First-principles data

Formula	Space group	expt.	Theory	Remark	Calculated band gap [eV]
KSrMgF5	P4/nmm	-	r²SCAN+rVV10	-	7.11
cesium iron oxide CsFeO2	Ima2, No. 46	-	HSE06	-	4.86
lithium tin selenide Li2SnSe3	P-31m, No. 162	-	r²SCAN+rVV10	-	0.88
M-YbTaO4	-	-	HSE06	-	4.61
thallium mercury hafnium sulfide Tl2HgHfS4	I-42m, No. 121	-	HSE06	-	1.98
barium strontium calcium oxide BaSr3CaO5	I4mm, No. 107	-	HSE06	-	3.78
Zr3NiO	Cmcm	-	r2SCAN	-	0.00
cesium silver zirconium telluride Cs2Ag2ZrTe4	C222, No. 21	-	HSE06	-	2.11
ferroelectric orthorhombic HfO2	-	HfO2 (phase not stated): band gap 5.68 eV (approximate value)	r²SCANh	-	5.86
Fe9Ge3O16	Pm	-	r2SCAN	-	0.00
magnesium manganese arsenide MgMn2As2	P4_2/nmc, No. 137	-	r2SCAN	-	0.68
TbInS3	Cmcm	-	r2SCAN	4f levels left out	1.62
tungsten gallium boride WGaB	Cmcm, No. 63	-	r2SCAN	-	0.00
intermetallic BaThBi2	Fm-3m, No. 225	-	HSE06	-	0.00
thallium zinc chloride Tl3ZnCl5	Fm-3m, No. 225	-	HSE06	-	4.44
vanadium chromium boride V3Cr2B12	R-3m, No. 166	-	r2SCAN	-	0.00
LuHO	P4/nmm, No. 129	-	HSE06	-	3.08
rubidium magnesium chromium chloride Rb2MgCrCl6	I4/mmm, No. 139	-	r²SCAN+U+rVV10	-	1.11
defect stannite ZnIn2Se4	-	ZnIn2Se4 (I-42m): band gap 2.0 eV (film, 295 K, optical absorption)	HSE06	-	1.79
lithium barium antimonide Li5Ba2Sb3	R3m, No. 160	-	HSEsol	-	1.22
cesium aluminum vanadium fluoride CsAlVF6	Imma, No. 74	-	r²SCAN+U	-	2.57
Y2Mg3PdSb4	P-3m1	-	HSE06	-	0.50
niobium bromide NbBr4	Cc, No. 9	-	HSE06	-	1.22
NaMnTiF6	P312	-	r2SCAN	-	1.03
LuHBr2	P63/mmc	-	HSE06	-	4.62
MgSnO2(OH)2	P2_1, No. 4	-	r²SCAN+rVV10	-	3.30
K2PdBr5	P4/m	-	HSE06	-	1.12
AgBS2	I-42d, No. 122	-	an optimally tuned hybrid with spin-orbit coupling	-	3.16
TlSbTe2	P-1, No. 2	-	HSE06	-	0.72
CsPb2ScO6	P-31m	-	HSE06	-	2.89
HfSeS	P2_1/m, No. 11	-	DD-r²SCANH with spin-orbit coupling	-	1.52
Na2Ca2(O2)3	I2_13, No. 199	-	HSE06	-	5.25